Computed values

formula & symmetry & case & theory & V/N [Å^3/atom] & experimental value \\
\hline
SbSe$_{3}$ & P4/mmm & - & PBE & 25.6 & - \\
LaYAl$_{2}$O$_{6}$ & R32 & uniaxially strained by -1.6% along [0001] & PBE & 10.7 & - \\
Pb$_{2}$ZrTiO$_{6}$ & Pmm2 & (001) in-plane biaxial strain of -1.6% & SevenNet-l3i5+D3(BJ) (machine-learned potential) & 14.0 & - \\
HfZrN & Pm & (001) in-plane biaxial strain of -0.75% & r2SCAN & 15.6 & - \\
B2 CoGa & Pm-3m & +1.6% uniaxial strain along [111] & PET-MAD-S 1.6 (machine-learned potential) & 11.5 & unstrained CoGa (Pm-3m): volume = 11.98 Å³/atom (diffraction) \\
corundum-type Ga$_{2}$O$_{3}$ & - & uniaxially strained by +1.2% along [11-20] & GFN1-xTB (tight binding) & 10.5 & unstrained Ga2O3 (C2/m): volume = 10.44 Å³/atom (273 K, diffraction) \\
Li$_{2}$H$_{2}$SeO$_{5}$ & P2$_{1}$ & uniaxially strained by -2.4% along [001] & MACE-MPA-0 (machine-learned potential) & 11.9 & unstrained Li2H2SeO5 (P21): volume = 11.30 Å³/atom (293 K, diffraction) \\
MnFe$_{2}$Pt$_{4}$Ni$_{5}$ & Pmm2 & uniaxially strained by -3% along [100] & PET-OMat-S (machine-learned potential) & 12.7 & - \\
Ag$_{6}$InSn & P4/mmm & - & PET-OMAD-S (machine-learned potential) & 18.0 & - \\
Ca$_{2}$TiSiO$_{6}$ & Fm-3m & - & PBE & 10.5 & volume = 10.17 Å³/atom (diffraction) \\
MgZnO2 & P3m1 & - & WC & 11.8 & - \\
HfZrSi2Se8 & Pmm2 & at 7.5 GPa & PBEsol & 20.1 & - \\
Ta$_{2}$Tc$_{3}$Fe & P6$_{3}$/mmc & - & PBE & 15.3 & - \\
Ti$_{2}$SiGe & Pmmm & - & r2SCAN & 15.2 & - \\
Ni$_{2}$In$_{3}$ & P-3m1 & - & PBE & 18.3 & volume = 17.65 Å³/atom (diffraction) \\
HfTaO$_{4}$ & P2$_{1}$/c & - & MACE-MPA-0 (machine-learned potential) & 12.3 & - \\
SnO$_{2}$ & I4/m & uniaxially strained by -0.8% along [001] & rigid-ion Morse (force field) & 15.0 & unstrained SnO2 (P42/mnm): volume = 11.91 Å³/atom (diffraction) \\
Si6C & R3m & -0.75% uniaxial strain along [11-20] & GFN1-xTB (tight binding) & 18.9 & - \\
FeNiB$_{2}$ & Pmn2$_{1}$ & (001) in-plane biaxial strain of +2.4% & PBE & 8.1 & - \\
Ge$_{2}$Sb$_{2}$Te$_{5}$ & Cm & uniaxially strained by +3% along [001] & PBE & 32.8 & - \\
Rb$_{2}$CaH$_{4}$ & I4/mmm & (110) in-plane biaxial strain of -2% & r2SCAN & 20.6 & unstrained Rb2CaH4 (I4/mmm): volume = 21.57 Å³/atom (diffraction) \\
Ce$_{2}$TaPO$_{8}$ & Cm & - & PBE & 12.5 & - \\
hexagonal Mg$_{2}$Ni & P6$_{2}$22 & pressurized to 10 GPa & PBE & 15.2 & Mg2Ni (P6222) at ambient pressure: volume = 17.25 Å³/atom (diffraction) \\
RuTa$_{3}$O$_{8}$ & Cmmm & - & PBE & 11.8 & - \\